Simulation summary

Task: estimate the DFT-PBEsol result for Ni₃Pt₂Mn (P4/mmm).
Answer: net magnetization 1.0 μB/atom

Q: What does DFT-PBE give for CoCuAl (Imma) (at 12 GPa)?
A: The net magnetization is 0.3 μB/atom.

Task: estimate the DFT (r2SCAN) result for CuMnF₄ (Cmmm).
Answer: net magnetization 0.7 μB/atom

Q: What does PBE+U give for LiHgVF₆ (P-31c)?
A: The net magnetization is 0.2 μB/atom.

Task: estimate the DFT-PBEsol result for YHfCo₁₁ (Imm2) (+2.25% shear strain between [001] and [010]).
Answer: net magnetization 1.1 μB/atom

Task: estimate the LDA (VWN) result for Be₁₂V (I4/mmm).
Answer: net magnetization 0.0 μB/atom

Task: estimate the DFT-PBE result for Fe₄CoNi (Amm2) (+2.25% shear strain between [010] and [100]).
Answer: net magnetization 2.2 μB/atom

Task: estimate the DFT-PBE result for TaVSe₅ (Pm).
Answer: net magnetization 0.1 μB/atom

Task: estimate the DFT-PBEsol result for RuRh₂Co₂ (I4/mmm).
Answer: net magnetization 0.7 μB/atom

Q: What does LDA (VWN) give for La₂MnCoPb₂ (P-4m2)?
A: The net magnetization is 0.7 μB/atom.

Task: estimate the hybrid DFT (HSE06) result for CuAlCr₂Se₆ (R3).
Answer: net magnetization 0.5 μB/atom

Task: estimate the DFT (LDA) result for ZrTiCoSi₂ (I-4m2).
Answer: net magnetization 0.0 μB/atom

Q: What does DFT-PBE give for ZrCr₄P₂ (P4₂/mnm)?
A: The net magnetization is 0.0 μB/atom.

Task: estimate the rSCAN result for Pb₂FeTaO₆ (Pmm2) (+1% biaxial strain in the (010) plane) (remark: not the ground state).
Answer: net magnetization 0.5 μB/atom

Task: estimate the WC result for Heusler MnPd2Ge (Fm-3m) (-1.5% biaxial strain in the (001) plane).
Answer: net magnetization 1.0 μB/atom
In experiments on unstrained MnPd2Ge (L21, Fm-3m), the saturation moment per atom is 0.8 μB (spontaneous magnetisation at 4.2 or 5 K).

Task: estimate the DFT (r2SCAN) result for LiHgFeF₆ (P-31c).
Answer: net magnetization 0.0 μB/atom

Q: What does rev-vdW-DF2 give for 2H-VTe2 (P63/mmc)?
A: The net magnetization is 0.3 μB/atom.

Task: estimate the DFT (r2SCAN) result for perovskite-type GdRh₃B (-1.2% uniaxial strain along [001]).
Answer: net magnetization 1.3 μB/atom
Experiment gives unstrained GdRh3B (cubic perovskite, Pm-3m) a saturation moment per atom of 1.384 μB (powder, in a saturating field, SQUID magnetometry).

Q: What does DFT (r2SCAN) give for KLiFeO2 (Cccm)?
A: The net magnetization is 0.0 μB/atom.

Task: estimate the DFT-PBE result for Ce2Sb (I4/mmm).
Answer: net magnetization 0.5 μB/atom

Q: What does r2SCAN+rVV10 give for FeSbO₄ (F222) (+0.8% biaxial strain in the (100) plane)?
A: The net magnetization is 0.0 μB/atom.

Q: What does DFT (LDA) give for FeCoB2 (P21/m) (+2% uniaxial strain along [100])?
A: The net magnetization is 0.3 μB/atom.

Q: What does AM05 give for FeCoPd (P3m1) (+2% uniaxial strain along [0001])?
A: The net magnetization is 1.6 μB/atom.

Task: estimate the DFT-PBE result for CaCoO₂ (P4/mmm) (+0.8% uniaxial strain along [100]).
Answer: net magnetization 0.5 μB/atom

Q: What does DFT (r2SCAN) give for CsMn₂P₂ (I4/mmm) (-2.25% biaxial strain in the (110) plane)?
A: The net magnetization is 0.8 μB/atom.

Q: What does DFT (r2SCAN) give for hexagonal GdCl₃ (+2% uniaxial strain along [0001])?
A: The net magnetization is 1.8 μB/atom.
In experiments on unstrained GdCl3 (P63/m), the saturation moment per atom is 1.75 μB.

Task: estimate the DFT-PBEsol result for Fe₃NiB₄ (Imm2) (+1.2% biaxial strain in the (010) plane).
Answer: net magnetization 0.4 μB/atom

Q: What does DFT-PBEsol give for MnFe2Co (C2/m) (-3.6% uniaxial strain along [100])?
A: The net magnetization is 2.1 μB/atom.

Task: estimate the DFT-PBE result for L12 FeNi3 (Pm-3m).
Answer: net magnetization 1.2 μB/atom
Measurements on FeNi3 (Pm-3m) find a saturation moment per atom of 1.2 μB (Cu3Au type, ordered, approximate).

Q: What does DFT (LDA) give for SrCo₂As₂ (I4/mmm) (+6.75% shear strain between [001] and [110])?
A: The net magnetization is 0.1 μB/atom.

Q: What does DFT-PBEsol give for Ti₃Ag₅ (P4/mmm) (on the lattice of Ti3Pd5)?
A: The net magnetization is 0.1 μB/atom.

Q: What does r2SCAN+rVV10 give for CrHf₄NbN₆ (P-3m1)?
A: The net magnetization is 0.2 μB/atom.